Computed values

When tetragonal La2BiTe in I4_1/amd (temperature: 1200) is calculated with PET-MAD, by classical dynamics at 300 K, the α_L(300 K) from MD with a universal MLIP is 13.8 ppm/K.

When Dy2CuGe4O12 in P-1 is calculated with HSE06 (remark: 4f levels left out), the computed band gap is 4.3 eV.

We ran HSE06 on V6O11 in P-1 and found that its formation energy from the elements is -2.6 eV/atom. Measurements on it find a formation enthalpy of -4099 kJ/mol (powder, 298.15 K, combustion calorimetry).

When the (201) surface plane of orthorhombic Sc4As3S in Cmmm is calculated with r²SCAN, the surface energy is 0.7 J/m^2.

When trigonal DyMn2O6 in P-31m is calculated with r²SCAN, the incompressibility is 176 GPa.

We ran r²SCAN on CaIn2O4 in Pnma and found that its equilibrium crystal shape (ECS) elongation is 1.03, its flatness of the Wulff polyhedron is 1.01, its fractional area of the dominant set of symmetry-equivalent faces on the Wulff polyhedron is 40 %, its ⟨γ⟩_Wulff is 1.32 J/m^2, its nanoparticle formation energy (size 5 nm) is -2.132 eV/atom and its sphericity (Wulff construction) is 0.941.

We ran r²SCAN on trigonal LiMgPd2Al2 in P-3m1 and found that its formation energy from the elements is -0.7 eV/atom.

When monoclinic TaNb4Se2S2 in C2/m is calculated with r²SCAN+rVV10, the computed band gap is 0.0 eV.